crystal & space group & case & method & average volume per atom [Å3/atom] & experimental value \\
\hline
wurtzite MgS & P63mc & - & MACE-MPA-0 (machine-learned potential) & 23.2 & MgS (Fm-3m): volume 17.61 Å³/atom (diffraction) \\
NaRuO3 (sodium ruthenium oxide) & P21/m & - & r²SCAN & 11.8 & - \\
Co2C (cobalt carbide) & Pnnm & +1.6% uniaxial strain along [001] & r²SCAN & 9.0 & unstrained Co2C (Pnnm): volume 9.38 Å³/atom (diffraction) \\
TiTaNiGa5 intermetallic & P4/mmm & - & SevenNet-0 (machine-learned potential) & 15.6 & - \\
La2C2N4O & C2/c & - & MACE-MPA-0 (machine-learned potential) & 14.2 & volume 13.86 Å³/atom (diffraction) \\
Cu2CdSnSe4 (copper cadmium tin selenide) & Ama2 & - & r²SCAN & 24.7 & Cu2CdSnSe4 (I-42m): volume 24.26 Å³/atom (diffraction) \\
Cd4ZnS5 (cadmium zinc sulfide) & I-4m2 & - & BEEF-vdW & 25.3 & - \\
BiLaSrBaO6 & Cm & - & PBEsol & 16.3 & - \\
hexagonal HgO & - & +1.5% biaxial strain in the (10-10) plane & rev-vdW-DF2 & 16.9 & unstrained HgO (Imm2): volume 16.13 Å³/atom (diffraction) \\
Si3Mo2C2N3 & R3m & at 16 GPa & r²SCAN & 8.4 & - \\
Mg2Ge2S3Se & R-3m & - & PET-OMat-S (machine-learned potential) & 19.8 & - \\
Ta3Ag intermetallic & Pm-3n & - & SevenNet-0 (machine-learned potential) & 18.3 & - \\
PtCo5 intermetallic & P-62m & - & PET-OMat-S (machine-learned potential) & 11.7 & - \\
C2Br6Zn & P21/c & at 2 GPa & HSE06+D3 & 26.3 & - \\
NbRu5PtAl5 & I-4m2 & - & HSEsol+SOC & 13.4 & - \\
NbTl2O3F & I4mm & -1% uniaxial strain along [100] & PET-OMat-S (machine-learned potential) & 17.8 & - \\